Calculated properties

Q: What does B3LYP give for cubic potassium manganese fluoride?
A: The shear modulus (isotropic average) is 29.2 GPa, the aggregate Young's modulus is 76.1 GPa, the isotropic transverse contraction ratio is 0.303, the single-crystal elastic constant C11 is 114 GPa, the single-crystal elastic constant C12 is 40.0 GPa and the single-crystal elastic constant C13 is 40.0 GPa.
When it is measured, the shear modulus is 30.96 GPa (perovskite, single crystal, 298 K, Hill average of single-crystal constants, ultrasonic pulse), the Poisson's ratio is 0.294 (cubic perovskite, 298 K, Hill average of single-crystal elastic constants, ultrasonic pulse), the C11 is 114.6 GPa (perovskite, single crystal, 298 K, Brillouin light scattering) and the C12 is 40.5 GPa (perovskite, single crystal, 298 K, Brillouin light scattering).

Q: What does PBE0 give for cobalt orthosilicate in Pnma?
A: The shear modulus (isotropic average) is 65.0 GPa, the aggregate Young's modulus is 170 GPa, the isotropic transverse contraction ratio is 0.307, the single-crystal elastic constant C11 is 201 GPa, the single-crystal elastic constant C12 is 99.4 GPa and the single-crystal elastic constant C13 is 100 GPa.
Measurements on it find a shear modulus of 62 GPa (ultrasonic resonance) and a Poisson's ratio of 0.317 (300 K, isotropic aggregate average, from elastic constants).

Q: What does rVV10 give for rhodium in Fm-3m?
A: The shear modulus (isotropic average) is 142 GPa, the aggregate Young's modulus is 357 GPa, the isotropic transverse contraction ratio is 0.255, the single-crystal elastic constant C11 is 384 GPa, the single-crystal elastic constant C12 is 172 GPa and the single-crystal elastic constant C13 is 172 GPa.
Experimentally, Rh (Fm-3m) has a shear modulus of 147 GPa (fcc, 298 K, annealed), a Young's modulus of 386.4 GPa (fcc, annealed), a Poisson's ratio of 0.27, a C11 of 413 GPa (fcc, 300 K) and a C12 of 194 GPa (fcc, 300 K).

Task: estimate the DFT-LDA result for hcp rhenium in P6_3/mmc.
Answer: shear modulus (isotropic average) 194 GPa, aggregate Young's modulus 502 GPa, isotropic transverse contraction ratio 0.295, single-crystal elastic constant C11 676 GPa, single-crystal elastic constant C12 302 GPa and single-crystal elastic constant C13 244 GPa
In experiments on it, the shear modulus is 180 GPa (polycrystal), the Young's modulus is 469 GPa (297 K), the Poisson's ratio is 0.296 (hcp), the C11 is 616 GPa (hexagonal, single crystal, 298 K), the C12 is 273 GPa (single crystal) and the C13 is 206 GPa (single crystal, 298 K).

Q: What does r2SCAN+rVV10 give for EuB6 in Pm-3m?
A: The shear modulus (isotropic average) is 117 GPa, the aggregate Young's modulus is 282 GPa, the isotropic transverse contraction ratio is 0.206, the single-crystal elastic constant C11 is 460 GPa, the single-crystal elastic constant C12 is 10.1 GPa and the single-crystal elastic constant C13 is 10.1 GPa.
Experimentally, EuB6 (Pm-3m) has a C11 of 415 GPa (single crystal, 200 K, ultrasonic) and a C12 of 42 GPa (single crystal, 200 K, ultrasonic).

Task: estimate the rev-vdW-DF2 result for lithium metagermanate in Cmc2_1.
Answer: shear modulus (isotropic average) 42.2 GPa, aggregate Young's modulus 106 GPa, isotropic transverse contraction ratio 0.254, single-crystal elastic constant C11 128 GPa, single-crystal elastic constant C12 45.1 GPa and single-crystal elastic constant C13 45.8 GPa

Q: What does revTPSS give for skutterudite cobalt triarsenide?
A: The shear modulus (isotropic average) is 91.3 GPa, the aggregate Young's modulus is 220 GPa, the isotropic transverse contraction ratio is 0.202, the single-crystal elastic constant C11 is 266 GPa, the single-crystal elastic constant C12 is 51.5 GPa and the single-crystal elastic constant C13 is 51.5 GPa.

Task: estimate the HSE result for skutterudite PrRu4P12.
Answer: shear modulus (isotropic average) 115 GPa, aggregate Young's modulus 286 GPa, isotropic transverse contraction ratio 0.244, single-crystal elastic constant C11 334 GPa, single-crystal elastic constant C12 112 GPa and single-crystal elastic constant C13 112 GPa

Q: What does vdW-DF3-opt2 give for zircon-type dysprosium vanadate?
A: The shear modulus (isotropic average) is 52.0 GPa, the aggregate Young's modulus is 139 GPa, the isotropic transverse contraction ratio is 0.335, the single-crystal elastic constant C11 is 259 GPa, the single-crystal elastic constant C12 is 50.5 GPa and the single-crystal elastic constant C13 is 86.3 GPa.
When it is measured, the C11 is 242 GPa (tetragonal I4_1/amd, 298 K, Brillouin scattering) and the C12 is 50 GPa.

Q: What does optB86b-vdW give for cubic hafnium(IV) nitride?
A: The shear modulus (isotropic average) is 143 GPa, the aggregate Young's modulus is 361 GPa, the isotropic transverse contraction ratio is 0.258, the single-crystal elastic constant C11 is 454 GPa, the single-crystal elastic constant C12 is 146 GPa and the single-crystal elastic constant C13 is 146 GPa.

Task: estimate the rev-vdW-DF2 result for layered lithium cobalt oxide in R-3m.
Answer: shear modulus (isotropic average) 91.0 GPa, aggregate Young's modulus 228 GPa, isotropic transverse contraction ratio 0.253, single-crystal elastic constant C11 358 GPa, single-crystal elastic constant C12 104 GPa and single-crystal elastic constant C13 69.4 GPa
In experiments on LiCoO2 (R-3m), the shear modulus is 80 GPa (pulse-echo ultrasound), the Young's modulus is 198 GPa (pulse-echo ultrasound) and the Poisson's ratio is 0.24 (pulse-echo ultrasound).

Q: What does B3LYP give for RTP (rubidium titanyl phosphate)?
A: The shear modulus (isotropic average) is 51.0 GPa, the aggregate Young's modulus is 127 GPa, the isotropic transverse contraction ratio is 0.246, the single-crystal elastic constant C11 is 152 GPa, the single-crystal elastic constant C12 is 44.8 GPa and the single-crystal elastic constant C13 is 47.0 GPa.

Q: What does revTPSS give for tetragonal dimolybdenum nitride?
A: The shear modulus (isotropic average) is 101 GPa, the aggregate Young's modulus is 275 GPa, the isotropic transverse contraction ratio is 0.357, the single-crystal elastic constant C11 is 604 GPa, the single-crystal elastic constant C12 is 146 GPa and the single-crystal elastic constant C13 is 243 GPa.
Experimentally, Mo2N (fcc, Fm-3m) has a Young's modulus of 401 GPa (film, nanoindentation).

Q: What does HSEsol give for EuF2 in Fm-3m?
A: The shear modulus (isotropic average) is 34.5 GPa, the aggregate Young's modulus is 90.1 GPa, the isotropic transverse contraction ratio is 0.307, the single-crystal elastic constant C11 is 128 GPa, the single-crystal elastic constant C12 is 52.5 GPa and the single-crystal elastic constant C13 is 52.5 GPa.
When it is measured, the shear modulus is 30.79 GPa (fluorite, single crystal, 300 K, Hill average of single-crystal constants, ultrasonic pulse), the Poisson's ratio is 0.294 (fluorite, single crystal, 300 K, Hill average of single-crystal constants, ultrasonic pulse), the C11 is 121.6 GPa (fluorite, single crystal, 77 K, ultrasonic) and the C12 is 50.1 GPa (fluorite, single crystal, 77 K, ultrasonic).

Q: What does r2SCANh give for α-zirconium in P6_3/mmc?
A: The shear modulus (isotropic average) is 48.6 GPa, the aggregate Young's modulus is 125 GPa, the isotropic transverse contraction ratio is 0.287, the single-crystal elastic constant C11 is 165 GPa, the single-crystal elastic constant C12 is 63.2 GPa and the single-crystal elastic constant C13 is 62.0 GPa.
Experiment gives it a shear modulus of 35.8 GPa (polycrystal), a Young's modulus of 94.5 GPa (hcp, average), a Poisson's ratio of 0.34 (298 K), a C11 of 143 GPa (hexagonal, single crystal, 298 K), a C12 of 72.8 GPa (hcp, single crystal, 298 K) and a C13 of 65 GPa.

Task: estimate the r²SCAN result for Cr2GeC MAX phase in P63/mmc.
Answer: shear modulus (isotropic average) 82.6 GPa, aggregate Young's modulus 191 GPa, isotropic transverse contraction ratio 0.158, single-crystal elastic constant C12 75.7 GPa, single-crystal elastic constant C13 23.6 GPa and single-crystal elastic constant C33 186 GPa
Experimentally, it has a shear modulus of 80 GPa (211 MAX phase), a Young's modulus of 245 GPa and a Poisson's ratio of 0.29 (211 MAX phase).

Task: estimate the DFT-LDA result for pyrite iron disulfide.
Answer: shear modulus (isotropic average) 162 GPa, aggregate Young's modulus 381 GPa, isotropic transverse contraction ratio 0.177, single-crystal elastic constant C11 487 GPa, single-crystal elastic constant C12 51.5 GPa and single-crystal elastic constant C13 51.5 GPa
When it is measured, the shear modulus is 125.7 GPa (pyrite, 298 K, Voigt-Reuss-Hill average), the Young's modulus is 286.8 GPa (pyrite, 298 K, average value), the Poisson's ratio is 0.15 (pyrite, isotropic polycrystalline average), the C11 is 381.8 GPa (pyrite, single crystal, 298 K) and the C12 is 31 GPa (single crystal, 300 K).

Task: estimate the rVV10 result for NbN in Fm-3m.
Answer: shear modulus (isotropic average) 115 GPa, aggregate Young's modulus 306 GPa, isotropic transverse contraction ratio 0.326, single-crystal elastic constant C11 626 GPa, single-crystal elastic constant C12 126 GPa and single-crystal elastic constant C13 126 GPa
When NbN (Fm-3m) is measured, the shear modulus is 165 GPa (Voigt average of elastic constants measured by neutron scattering), the Young's modulus is 360 GPa (cubic, 298 K), the Poisson's ratio is 0.26 (sound velocity), the C11 is 608 GPa (295 K, neutron scattering) and the C12 is 134 GPa (295 K, neutron scattering).

Task: estimate the GGA-PBE result for karrooite (magnesium dititanate) in Cmcm.
Answer: shear modulus (isotropic average) 71.4 GPa, aggregate Young's modulus 187 GPa, isotropic transverse contraction ratio 0.306, single-crystal elastic constant C11 298 GPa, single-crystal elastic constant C12 144 GPa and single-crystal elastic constant C13 103 GPa
Experiment gives it a Young's modulus of 250 GPa (298 K).

Q: What does revTPSS give for chalcopyrite CuInSe2 in I-42d?
A: The shear modulus (isotropic average) is 20.3 GPa, the aggregate Young's modulus is 54.6 GPa, the isotropic transverse contraction ratio is 0.345, the single-crystal elastic constant C11 is 74.2 GPa, the single-crystal elastic constant C12 is 50.7 GPa and the single-crystal elastic constant C13 is 51.0 GPa.
Experimentally, it has a shear modulus of 21.81 GPa (polycrystal, 295 K, from pulse-echo speeds of sound), a Young's modulus of 58.94 GPa (polycrystal, 295 K, from pulse-echo speeds of sound) and a Poisson's ratio of 0.35 (polycrystal, 295 K, from pulse-echo speeds of sound).

Q: What does MS2 give for vuorelainenite (MnV2O4)?
A: The shear modulus (isotropic average) is 53.4 GPa, the aggregate Young's modulus is 145 GPa, the isotropic transverse contraction ratio is 0.361, the single-crystal elastic constant C11 is 223 GPa, the single-crystal elastic constant C12 is 150 GPa and the single-crystal elastic constant C13 is 150 GPa.

Q: What does vdW-DF-cx give for cubic europium titanate?
A: The shear modulus (isotropic average) is 108 GPa, the aggregate Young's modulus is 273 GPa, the isotropic transverse contraction ratio is 0.260, the single-crystal elastic constant C11 is 361 GPa, the single-crystal elastic constant C12 is 104 GPa and the single-crystal elastic constant C13 is 104 GPa.
Experimentally, it has a Young's modulus of 280 GPa (from the resonant ultrasound elastic moduli of Li et al.), a C11 of 307.2 GPa (cubic perovskite, single crystal, 288 K, resonant ultrasound spectroscopy) and a C12 of 107.1 GPa (at 288 K, by resonant ultrasound spectroscopy, on a single crystal).

Q: What does r2SCAN+D3 give for SrIn2As2 in P6_3/mmc?
A: The shear modulus (isotropic average) is 33.5 GPa, the aggregate Young's modulus is 83.0 GPa, the isotropic transverse contraction ratio is 0.237, the single-crystal elastic constant C11 is 99.6 GPa, the single-crystal elastic constant C12 is 29.0 GPa and the single-crystal elastic constant C13 is 29.4 GPa.

Q: What does vdW-DF3-opt2 give for terbium nitride in Fm-3m?
A: The shear modulus (isotropic average) is 128 GPa, the aggregate Young's modulus is 307 GPa, the isotropic transverse contraction ratio is 0.200, the single-crystal elastic constant C11 is 360 GPa, the single-crystal elastic constant C12 is 75.2 GPa and the single-crystal elastic constant C13 is 75.2 GPa.